DFT results

- AuPt2Mg6 [Immm, no. 71]: DFT (r2SCAN) energy of formation -0.6 eV per atom
- Pt2Sc2Ca [I4/mmm, no. 139]: DFT (r2SCAN) energy of formation -1.1 eV per atom
- Th2FeLaN5 [I4/mcm, no. 140]: DFT (r2SCAN) energy of formation -1.3 eV per atom
- C15H7N3S2 [P2_1/m, no. 11]: r2SCAN+rVV10 energy of formation 0.2 eV per atom
- InAuHf2 [P4/mmm, no. 123]: DFT (r2SCAN) energy of formation -0.4 eV per atom
- ZnCu2Sc2 [P4/mbm, no. 127]: DFT (r2SCAN) energy of formation -0.3 eV per atom
- TbPr2Cs3Te6 [C2/m, no. 12]: r2SCAN+rVV10 energy of formation -1.7 eV per atom
- Zn3MoZr4 [P4/mmm, no. 123]: DFT (r2SCAN) energy of formation -0.3 eV per atom
- FrAg3O2 [P-3m1]: r2SCAN+rVV10 energy of formation -0.4 eV per atom
- PdTi2Sb [P4/mmm, no. 123]: DFT (r2SCAN) energy of formation -0.5 eV per atom
- Tl5YBr8 [P1]: r2SCAN+rVV10 energy of formation -1.3 eV per atom
- bismuth sulfochloride (BiSCl) [Pnma, no. 62]: r2SCAN+rVV10 energy of formation -0.8 eV per atom [measured: formation enthalpy -208 kJ/mol (give or take 0.023, at 298 K, from decomposition pressures)]
- NpCePSe [R3m, no. 160]: DFT (r2SCAN) energy of formation -1.8 eV per atom
- In2Ba3Si2 [Immm, no. 71]: DFT (r2SCAN) energy of formation -0.5 eV per atom
- Mo4V [C2/m, no. 12]: DFT (r2SCAN) energy of formation -0.1 eV per atom
- ScFe2Ba3O8 [P2/c, no. 13]: r2SCAN+U energy of formation -2.6 eV per atom
- Cd2K2Te2Se [C2/m, no. 12]: r2SCAN+rVV10 energy of formation -0.9 eV per atom
- Zn3W2Sc4C3 [C2/c, no. 15]: DFT (r2SCAN) energy of formation -0.5 eV per atom
- InAg6Sr2 [P-3m1, no. 164]: DFT (r2SCAN) energy of formation -0.2 eV per atom
- Ta2HfN4 [Cmcm, no. 63]: DFT (r2SCAN) energy of formation -1.4 eV per atom
- EuGaN [P4/nmm]: DFT (r2SCAN) energy of formation -0.9 eV per atom
- PdLa2Si3 [Fmmm, no. 69]: DFT (r2SCAN) energy of formation -1.0 eV per atom
- Sr(BrO3)2·H2O [C2/c, no. 15]: DFT (r2SCAN) energy of formation -0.8 eV per atom [measured: formation enthalpy -1014 kJ/mol for Sr(BrO3)2(H2O) (monoclinic)]
- W2TiAlO8 [P-1, no. 2]: r2SCAN+U energy of formation -2.6 eV per atom
- ThNa2Br6 [Pnnm, no. 58]: r2SCAN+rVV10 energy of formation -1.9 eV per atom
- Mn2La5B6 [R-3m, no. 166]: DFT (r2SCAN) energy of formation -0.4 eV per atom
- CrLi2NaF6 [R3, no. 146]: r2SCAN+U energy of formation -3.1 eV per atom
- K2MgSe2O6 [R-3m, no. 166]: DFT (r2SCAN) energy of formation -1.7 eV per atom
- Fe2CrTi3P6O24 [P1, no. 1]: r2SCAN+U energy of formation -2.6 eV per atom
- BiRhMg [F-43m, no. 216]: DFT (r2SCAN) energy of formation -0.3 eV per atom
- Cu2Pt4La3 [C2/m, no. 12]: DFT (r2SCAN) energy of formation -0.9 eV per atom
- InY3B [Pm-3m, no. 221]: DFT (r2SCAN) energy of formation -0.4 eV per atom